Computed values

Formula; Symmetry; Case; Functional; Remark; Result; experiment
defect chalcopyrite CdGa2Se4; I-4; -0.5% biaxial strain in the (001) plane; revTPSS; -; calculated energy band gap 1.50 eV; unstrained CdGa2Se4 (I-4): band gap = 2.43 eV
manganous oxide (MnO); R-3m; +2% strain along the [11-20] axis, no transverse cell relaxation; rigid-ion Morse (force field); doubtful; "energy relative to the unstrained structure 3.010 meV per atom; uniaxial stress (+ tensile, − compressive) 4.311 GPa"; -
InCu2ScO4; C2/m; biaxially strained by -1% in the (001) plane; LDA; -; "a 11.36 Å; b-axis length 3.191 Å; cell length c 5.654 Å; calculated density 5.741 g/cc; mean nearest-neighbour (NN) spacing 1.874 Å; shortest In–X distance (X in the first shell) 2.142 Å"; -
WTaN2; Pmm2; -; RPBE; -; enthalpy of formation -0.46 eV/atom; -
BiLiCl6; R-3; -; PET-OMat-S (machine-learned potential); without LO-TO splitting; highest optical phonon frequency at Γ 257 1/cm; -
Mg2SiGeO6; R3; -; LAK; doubtful: it includes the strain energy of another functional's geometry; enthalpy of formation -2.68 eV/atom; -
In4CuNi; I422; lattice fixed to that of AgCuIn4; PBE; doubtful: the k-mesh, or the interpolation on it, may be too coarse; mean density of states in a window of roughly ±0.2 eV centred on EF 0.498 states/eV per atom; -
SnSiGe8C2; Cm; -1.6% biaxial strain in the (010) plane; PBEsol; -; "largest Si–ligand distance in the first coordination shell 1.877 Å; strain along the (010) plane normal 0.968 %"; -
Hf2SrBaO6; P4/mmm; +2% [110] uniaxial strain; PBE; -; cell volume per atom 14.6 Å^3/atom; -
Al3CuPtRu; Pmmm; -; PBEsol; -; mean density of states in a window of roughly ±0.2 eV centred on EF 0.361 states/eV per atom; -
ZnSn4S5; I4/mmm; -; MACE-MPA-0 (machine-learned potential); -; enthalpy of formation -0.43 eV/atom; -
Ru5Pt3; P-6m2; +2% biaxial strain in the (0001) plane; r2SCAN; -; "a 2.780 Å; cell length c 17.45 Å; calculated density 15.51 g/cc; mean nearest-neighbour (NN) spacing 2.660 Å; shortest Ru–X distance (X in the first shell) 2.595 Å; largest Ru–ligand distance in the first coordination shell 2.780 Å"; -
β-trilithium vanadate; -; -; HSEsol; -; calculated minimum direct band gap 5.742 eV; optical gap = 3.87 eV (single crystal, UV-visible transmission edge)
Li2BiSbS4; Pmma; at 0.5 GPa; PET-OMAD-S (machine-learned potential); -; cell volume per atom 20.1 Å^3/atom; -
BaCaTiZrO6; F-43m; -; PBE; -; electron band mass 0.63 m_e; -
ReZnS4; P2/m; -; PBEsol; -; "a 4.722 Å; b-axis length 3.654 Å; cell length c 5.754 Å; calculated density 6.353 g/cc; mean nearest-neighbour (NN) spacing 2.292 Å; β angle of the conventional unit cell 90.87 °"; -